Simulation summary

Q: What does DFT (PBEsol) give for the (001) surface of NiWO4 (P2/c) (9.8 Å film)?
A: The ionisation energy is 6.35 eV.

Q: What does DFT (PBEsol) give for rhombohedral RhCo(10-10) (R-3m) (slab thickness = 5.3 Å)?
A: The work function is 4.43 eV.

Task: estimate the DFT-LDA result for the (110) surface of Co2NiSi6 (Immm) (9.2 Å film).
Answer: theoretical energy band gap 0.00 eV

Task: estimate the PBE+D3(BJ) result for a nanosheet of rhombohedral AuBiAsCl (R3m) (2 monolayers).
Answer: average DOS within approximately ±0.2 eV of the Fermi level 0.629 states/eV per atom

Task: estimate the DFT (PBEsol) result for orthorhombic Fe2PtPd (Pmmm).
Answer: average DOS within approximately ±0.2 eV of the Fermi level 0.635 states/eV per atom, avg. Fermi velocity vF 4.479 10⁵ m/s, degree of spin polarisation around EF -47.03 % and highest spin moment of any atom 2.939 μ_B

Q: What does PET-OMat-S (machine-learned potential) give for monoclinic GaAl3B2As6 (Cm)?
A: The volume per atom is 20.1 Å³/atom.

Q: What does PET-MAD-S 1.6+D3(BJ) (machine-learned potential) give for the (11-20) face of trigonal Ca2NCl (calcium nitride chloride) (P-3m1) (slab thickness = 7.2 Å)?
A: The surface energy is 1.08 J m-2.

Q: What does rev-vdW-DF2 give for an iodine dopant on a selenium site (ISe) (site 5 of 7) in monoclinic Al8Se7S (Pm) (1 in every 14 substituted)?
A: The ΔE_sub is 1.28 eV.

Q: What does DFT (PBE) give for Hf substituting for Ta (next to 4 Nb and 4 Ta) in TaNb (P4/nmm) (12.5% Hf)?
A: The unit-cell parameter a is 3.324 angstrom, the cell parameter along the c axis is 13.32 angstrom, the mean dopant-site bond length (CN = 8) is 2.925 angstrom and the relative change in volume per atom is 1.134 %.

Task: estimate the PET-OMat-S (machine-learned potential) result for monoclinic Al2InB3Sb6 (Cm).
Answer: enthalpy of formation 0.35 eV atom⁻¹

Task: estimate the MACE-MPA-0 (machine-learned potential) result for NiAs-type chromium monotelluride (P6_3/mmc).
Answer: volume per atom 23.3 Å³/atom
In the lab, it shows a volume of 21.31 Å³/atom (diffraction).

Task: estimate the PW91 result for orthorhombic Au2Ag(010) (Immm) (slab thickness = 10.2 Å).
Answer: work function 4.69 eV